Band gap, by material and method

U2Ni2Sn (P4/mbm)
- calculated, PBEsol+SOC: 0.00 eV
- calculated, BEEF-vdW: 0.00 eV
- calculated, PBEsol: 0.00 eV
- calculated, LDA: 0.00 eV
- calculated, r2SCAN: 0.00 eV
- expt.: 0 eV (a metal, no gap)

cubic Laves phase LuIr2
- calculated, WC: 0.00 eV
- calculated, r2SCAN: 0.00 eV
- calculated, HSE06: 0.00 eV
- calculated, PBE: 0.00 eV
- calculated, PBEsol: 0.00 eV
- expt.: 0 eV (a metal, no gap)

LaPtBN (P4/nmm)
- calculated, optPBE-vdW: 0.00 eV
- calculated, PBE: 0.00 eV
- calculated, PBEsol: 0.00 eV
- calculated, HSE06: 0.00 eV
- calculated, LDA: 0.00 eV
- expt.: 0 eV (a metal, no gap)

RbAgSe4 (P212121)
- calculated, HSE06: 1.95 eV
- calculated, r2SCAN+rVV10: 1.36 eV
- expt.: 1.58 eV (optical diffuse reflectance)

orthorhombic Sb2S3
- calculated, PBE: 1.30 eV
- calculated, HSE06: 1.90 eV
- calculated, HSE06+D3(BJ): 1.68 eV
- calculated, GW (G₀W₀@r2SCAN): 1.71 eV
- calculated, r2SCAN: 1.56 eV
- expt.: 1.7 eV (orthorhombic, 300 K)
- expt.: 1.78 eV (direct)
- expt.: 1.62 eV

YbC6 (P63/mmc)
- calculated, r2SCAN+rVV10: 0.00 eV
- calculated, r2SCAN: 0.00 eV
- calculated, PBEsol: 0.00 eV
- expt.: 0 eV (a metal, no gap)

wolframite-type NiMoO4 (P2/c)
- calculated, GW (G₀W₀@r2SCAN): 2.66 eV
- calculated, mTASK: 1.58 eV
- calculated, r2SCAN: 1.30 eV
- calculated, HSE06: 3.10 eV
- calculated, MS2: 1.14 eV
- expt.: 1.7 eV (polycrystal, 295 K, optical reflectance edge)

tetragonal BiOBr (P4/nmm)
- calculated, LDA: 2.03 eV
- calculated, GW (G₀W₀@r2SCAN): 3.32 eV
- calculated, GW (G₀W₀@LDA): 3.25 eV
- calculated, HSE06: 3.08 eV
- calculated, r2SCAN: 2.63 eV
- expt.: 2.65 eV (powder, diffuse-reflectance absorption edge)

Tl6SeI4 (P4/mnc)
- calculated, HSE06: 2.26 eV
- calculated, PBE0: 2.86 eV
- calculated, PBEsol: 1.25 eV
- calculated, PBE: 1.73 eV
- calculated, LDA: 1.01 eV
- expt.: 1.86 eV

C11b Zr2Cu
- calculated, PBE: 0.00 eV
- calculated, MS2: 0.00 eV
- calculated, PBEsol: 0.00 eV
- calculated, LDA: 0.00 eV
- calculated, r2SCAN+rVV10: 0.00 eV
- expt.: 0 eV (a metal, no gap)

Ti2Mo2AlC3 (P63/mmc)
- calculated, r2SCAN: 0.00 eV
- calculated, PBE: 0.00 eV
- expt.: 0 eV (metallic, no gap)

Heusler Pd2ZrAl
- calculated, LDA+SOC: 0.00 eV
- calculated, r2SCAN: 0.00 eV
- calculated, PBEsol: 0.00 eV
- calculated, LDA: 0.00 eV
- calculated, HSE06: 0.00 eV
- expt.: 0 eV (Heusler, a metal, no gap)

SrSi6N8 (Imm2)
- calculated, HSE06: 4.45 eV
- calculated, GW (G₀W₀@r2SCAN): 5.24 eV
- calculated, PBE0@PBE: 5.18 eV
- calculated, PBE: 3.22 eV
- calculated, r2SCAN: 3.71 eV
- expt.: 3.6 eV (powder, diffuse reflectance edge)

CuGeO3 (Pmma)
- calculated, HSE06: 4.18 eV
- expt.: 3.5 eV (orthorhombic chain germanate, optical absorption)

K2La2Ti3O10 (I4/mmm)
- calculated, r2SCAN+U+rVV10: 2.67 eV
- calculated, PBE: 2.08 eV
- calculated, r2SCAN: 2.51 eV
- calculated, TASK: 2.96 eV
- calculated, HSE06: 3.58 eV
- expt.: 3.6 eV (Ruddlesden-Popper, undoped)
- expt.: 3.5 eV

U2PtC2 (I4/mmm)
- calculated, LDA: 0.00 eV
- calculated, r2SCAN+SOC: 0.00 eV
- calculated, r2SCAN: 0.00 eV
- calculated, HSE06: 0.00 eV
- calculated, PBEsol: 0.00 eV
- expt.: 0 eV (a metal, no gap)